Calculated properties

crystal	space group	system	theory	remark	result	expt.
SbF4	P1	-	r2SCAN+D3(BJ)	doubtful	theoretical minimum direct band gap 4.993 eV	-
Cd3HgSe4	Amm2	-	r2SCAN	-	theoretical minimum direct band gap 0.489 eV	-
H8N2ClF	F-43m	at 5 GPa	HSE06	-	theoretical minimum direct band gap 7.864 eV; direction-averaged hole mass mh (harmonic mean) 1.621 m₀	-
C4H9PO4S	Pc	-	HSE06+D3(BJ)	-	theoretical minimum direct band gap 5.433 eV; direction-averaged hole mass mh (harmonic mean) 1.708 m₀	-
RbNa2Bi	Pmmn	-	HSE06	-	theoretical minimum direct band gap 0.333 eV	-
SnGeS2Se2	Cm	(100) plane strained biaxially by +2%, remaining dimensions unchanged	HSE06+D3	-	theoretical minimum direct band gap 1.409 eV; E(ε) − E(0) 9.119 meV/atom; average in-plane normal stress (+ tensile, − compressive) 3.034 GPa	-
KGaBr6	P1	uniaxial [001] strain of -1%	LDA	-	theoretical minimum direct band gap 2.075 eV	-
CH7N7O4	Pc	-	HSE06+D3(BJ)	-	theoretical minimum direct band gap 3.831 eV	-
lanthanum arsenate	I41/amd	biaxial ε∥ = -3%, (001) plane	HSEsol	-	theoretical minimum direct band gap 6.119 eV	-
B2 calcium telluride	-	at 1 gigapascals	SCAN	-	theoretical minimum direct band gap 0.155 eV	-
K2PdS2	Cmc21	-	HSE06	-	theoretical minimum direct band gap 2.804 eV	-
ScBiO3	C2/m	-	mBJ	-	theoretical minimum direct band gap 3.875 eV	-
C26H12Se8	P-1	with the lattice vectors of C26H12S8	vdW-DF-cx	-	theoretical minimum direct band gap 1.172 eV	-
GaInP2	P3m1	-	GW (G₀W₀@PBEsol)	-	theoretical minimum direct band gap 1.425 eV	Ga0.5In0.5P (alloy, F-43m): band gap = 1.92 eV (298 K, totally disordered alloy, near 1:1 Ga:In)
alpha-PbO2-type GeO2	Pbcn	-1% biaxial strain in the (010) plane	HSE06	-	theoretical minimum direct band gap 4.253 eV; E(ε) − E(0) 3.152 meV/atom; average in-plane normal stress (+ tensile, − compressive) -5.114 GPa	unstrained GeO2 (rutile, P42/mnm): band gap = 4.6 eV
GaAl2P2As	P3m1	-	B3PW91	-	theoretical minimum direct band gap 2.563 eV	-
Ba2MgUO6	Fm-3m	-	HSE06	-	theoretical minimum direct band gap 3.962 eV	-
Ra2Sr2SiGe	P-4m2	-	HSE12s	-	theoretical minimum direct band gap 0.335 eV	-
Ga2Te5	I4/m	+3.38% shear strain between [001] and [100]	optB88-vdW	-	theoretical minimum direct band gap 1.025 eV	Ga2Te5 (I4/m): smallest direct gap = 1.36 eV (film, optical absorption corrected for scattering)
carbon dioxide	R-3c	at 1 gigapascals	DSH	-	theoretical minimum direct band gap 12.17 eV	-
BaTeH6	C2	-	HSE06	-	theoretical minimum direct band gap 2.283 eV	-
HP-clinoenstatite magnesium metasilicate	-	-	B3PW91	-	theoretical minimum direct band gap 7.071 eV	MgSiO3 (enstatite, Pbca): band gap = 8.8 eV (300 K, normal-incidence specular reflectance)
C4H9NO4Se	Pc	-	HSE06+D3	-	theoretical minimum direct band gap 5.340 eV	-
tricalcium tungstate	Fm-3m	at 3 gigapascals	PBE0@PBE	-	theoretical minimum direct band gap 5.364 eV	-
α-magnesium sesquicarbide	-	at 6 gigapascals	HSE06	-	theoretical minimum direct band gap 3.555 eV; direction-averaged hole mass mh (harmonic mean) 1.160 m₀; median photon energy of the optical transitions 6.090 eV	-
CaMg2As2O8	R-3	-	r2SCAN	-	theoretical minimum direct band gap 4.294 eV	-
Na4TeO5	I4	-	HISS	-	theoretical minimum direct band gap 4.731 eV	-
cubic Ba2BiTaO6	Fm-3m	-	HSE06	-	theoretical minimum direct band gap 3.689 eV; direction-averaged hole mass mh (harmonic mean) 0.345 m₀	Ba2BiTaO6 (R-3): band gap = 3.2 eV (film, 40 nm, optical absorption)
Lu3IrO6	R-3	-	r2SCAN	-	theoretical minimum direct band gap 2.518 eV	-
MgCdTe2	Amm2	uniaxial [010] strain of +3%	r2SCAN	-	theoretical minimum direct band gap 1.769 eV	-
Zn2Cd2SSeTe2	Amm2	-	HSE06@PBE	-	theoretical minimum direct band gap 1.332 eV	-
Li3BiO4	I-43m	-	DD-RSH-CAM	-	theoretical minimum direct band gap 4.496 eV	-